Calculated properties

matlockite-type barium fluoride chloride in P4/nmm (on the r2SCAN structure) was studied in RPA, where its bulk modulus equals 52 GPa. When BaClF (P4/nmm) is measured, the bulk modulus is 45 GPa (powder, high-pressure X-ray diffraction).

alpha-antimony tritelluride was studied in optB86b-vdW, where its bulk modulus equals 35 GPa. Experiment gives Sb2Te3 (R-3m) a bulk modulus of 40 GPa (equation of state with B' = 4.0).

TbPO4 in I41/amd was studied in revPBE, Reuss's bound, as under hydrostatic pressure, where its bulk modulus equals 114 GPa.

cubic YB6 (yttrium hexaboride) in Pm-3m was studied in RPBE, where its bulk modulus equals 166 GPa. In experiments on it, the bulk modulus is 165.9 GPa (cubic CaB6-type, 300 K, synchrotron X-ray diffraction in diamond anvil cell).

fluorite-type barium difluoride was studied in PBEsol, Reuss's bound at 300 K, on the crystal relaxed again in that, where its bulk modulus equals 57 GPa. Measurements on it find a bulk modulus of 57.6 GPa.

Within vdW-DF2, cubic NH4Cl (ammonium chloride) in P-43m is found to have a bulk modulus of 24 GPa. When NH4Cl (solid, Pm-3m) is measured, the bulk modulus is 18.2 GPa (single crystal, 300 K, from single-crystal elastic constants, cubic).

strontianite (strontium carbonate) was studied in rev-vdW-DF2, Reuss's bound, as under hydrostatic pressure, where its bulk modulus equals 60 GPa. When it is measured, the bulk modulus is 58 GPa (strontianite, diamond-anvil direct volume measurement).

YAP (yttrium monoaluminate) was studied in MS2, where its bulk modulus equals 207 GPa. In experiments on it, the bulk modulus is 192 GPa.

Within PBE+D3, chalcopyrite-type zinc silicon diphosphide is found to have a bulk modulus of 93 GPa. In the lab, it shows a bulk modulus of 97.5 GPa (powder).

Within DFT-PBE, skutterudite PrRu4P12 is found to have a bulk modulus of 164 GPa. Experimentally, it has a bulk modulus of 207 GPa (filled skutterudite).

Within r²SCAN0, Reuss's bound, as under hydrostatic pressure, 2H-SnS2 in P-3m1 is found to have a bulk modulus of 11 GPa. Experimentally, SnS2 (P-3m1) has a bulk modulus of 27.9 GPa.

Within B3LYP, chalcopyrite silver gallium diselenide is found to have a bulk modulus of 47 GPa. Experiment gives it a bulk modulus of 54.8 GPa (chalcopyrite).

Ti3GeC2 in P63/mmc was studied in BEEF-vdW, where its bulk modulus equals 174 GPa. In the lab, it shows a bulk modulus of 197 GPa (powder, diamond-anvil X-ray diffraction).

Within MS2, wurtzite ZnS in P63mc is found to have a bulk modulus of 80 GPa. Experiment gives ZnS (P63mc) a bulk modulus of 80 GPa (energy-dispersive x-ray diffraction in a diamond anvil cell).

KPb2Cl5 in P21/c was studied in PBE, Reuss's bound, as under hydrostatic pressure (remark: it relaxed far from the starting structure), where its bulk modulus equals 14 GPa.

Within LAK, cubic BeTe (beryllium telluride) in F-43m is found to have a bulk modulus of 57 GPa. As measured, it has a bulk modulus of 66.8 GPa (zinc blende (B3), powder, 300 K).

diamond-cubic germanium was studied in revTPSS, where its bulk modulus equals 68 GPa. Experiment gives it a bulk modulus of 75 GPa (diamond, 300 K).

2H-molybdenum(IV) selenide was studied in r²SCANh, where its bulk modulus equals 36 GPa. Measurements on it find a bulk modulus of 45.7 GPa.

Within SCAN, åkermanite (dicalcium magnesium disilicate) is found to have a bulk modulus of 98 GPa. In experiments on it, the bulk modulus is 99 GPa (powder, synchrotron X-ray diffraction below about 1.7 GPa).

Within PBEsol, Reuss's bound at 300 K, on the crystal relaxed again in that, orthorhombic europium manganite is found to have a bulk modulus of 163 GPa. Experiment gives it a bulk modulus of 170 GPa (orthorhombic perovskite, 300 K, synchrotron powder XRD in diamond anvil cell).

rhombohedral elemental antimony was studied in PBE, Reuss's bound, as under hydrostatic pressure, where its bulk modulus equals 31 GPa. Measurements on it find a bulk modulus of 40.4 GPa (trigonal, single crystal, 295 K, Reuss value from single-crystal elastic constants).

cubic strontium metagermanate was studied in revPBE, where its bulk modulus equals 146 GPa. In experiments on it, the bulk modulus is 203 GPa (powder, synchrotron X-ray diffraction at 22-55 GPa).

Within BEEF-vdW, Ti4Ni2O in Fd-3m is found to have a bulk modulus of 167 GPa.

Within DFT-PBEsol, B1 potassium iodide is found to have a bulk modulus of 12 GPa. In the lab, it shows a bulk modulus of 11.9 GPa.

kagome metal CsTi3Bi5 was studied in PBEsol, Reuss's bound at 300 K, on the crystal relaxed again in that, where its bulk modulus equals 14 GPa.

chalcopyrite CdSnAs2 in I-42d was studied in revPBE, where its bulk modulus equals 43 GPa.

Within PBE0, rock-salt hafnium(III) nitride is found to have a bulk modulus of 290 GPa. As measured, it has a bulk modulus of 306 GPa (rock salt, from single-crystal elastic constants).

orthorhombic BaV2O6·H2O in P2_12_12_1 was studied in PBE, Reuss's bound, as under hydrostatic pressure, where its bulk modulus equals 20 GPa.

α-tin(II) selenide in Pnma was studied in DFT-PBE, where its bulk modulus equals 23 GPa. As measured, it has a bulk modulus of 31.1 GPa (alpha-SnSe, GeS type, orthorhombic Pnma, synchrotron powder XRD in DAC).

Within MS2, eta-TiNi3 is found to have a bulk modulus of 219 GPa.

Within PET-OMat, Reuss's bound at 300 K, on a structure that the potential relaxed and DFT didn't, fcc iridium in Fm-3m is found to have a bulk modulus of 327 GPa. Experimentally, Ir (Fm-3m) has a bulk modulus of 370 GPa (polycrystal, 298 K).

δ-niobium(III) nitride was studied in MS2, where its bulk modulus equals 331 GPa. In experiments on it, the bulk modulus is 348 GPa.